Simulation summary

Formula  Symmetry  Theory  Remark  Result  measured
GaNTi2  P63/mmc  revPBE  -  C33 267 GPa; C44 115 GPa; C66 108 GPa  -
C16 Al2Cu  -  r2SCAN+D4  -  C33 214 GPa; C44 30.2 GPa; C66 49.5 GPa  -
N2O6Sr  Pa-3  PBEsol  -  electronic dielectric constant 2.61  electronic permittivity 2.46
tetragonal BH4Na  P42/nmc  optB88-vdW  -  ΔH_f -0.39 eV atom⁻¹  BH4Na (Fm-3m): formation enthalpy -191.84 kJ/mol (single crystal, 298.15 K, solution calorimetry)
NiO  Fm-3m  r2SCAN  in its own antiferromagnetic order  net magnetic moment μ 0.00 μB per atom  -
Ga2Y  P6/mmm  HSE06  -  length of lattice vector a 4.189 angstrom; lattice parameter c 4.144 angstrom  a = 4.211, c = 4.112 Å (diffraction)
parawollastonite-type CdO3Si  -  optB86b-vdW  -  volume per atom 12.9 Å3/atom  volume 12.62 Å³/atom (293 K, diffraction)
chalcopyrite AlCuS2  -  r2SCAN+rVV10  -  C33 126 GPa; C44 52.4 GPa; C66 51.7 GPa  -
Sb2O3  Fd-3m  BLYP  -  ΔH_f -1.31 eV atom⁻¹  formation enthalpy -171 kcal/mol (A (low-temperature solid), 298 K)
S4Sc2Zn thiospinel  -  B3LYP  -  calculated minimum direct band gap 2.01 eV  band gap 2.07 eV (powder, diffuse reflectance)
F4Sn  I4/mmm  PBE0  -  volume per atom 14.0 Å3/atom  volume 13.01 Å³/atom (diffraction)
Br2Ti  P-3m1  AM05  it relaxed far from the starting structure  volume per atom 35.5 Å3/atom  -
Br3Ga  P21/c  r2SCAN  -  calculated VBM–CBM gap 3.86 eV  -
NTi  -  BLYP  -  C33 517 GPa; C44 160 GPa; C66 160 GPa  C44 163 GPa (cubic)
B1 FRb  -  rev-vdW-DF2  without LO-TO splitting  highest-frequency Γ mode without LO–TO splitting 157 cm⁻¹  highest zone-centre phonon 156 cm⁻¹ (far-infrared reflection)
FeOCl  Pmmn  vdW-DF3-opt2  -  modulus of elasticity in shear (isotropic) 25.8 GPa; orientation-averaged Young's modulus 64.3 GPa; isotropic Poisson ratio ν 0.247; C11 129 GPa; C12 53.7 GPa; C13 16.9 GPa  -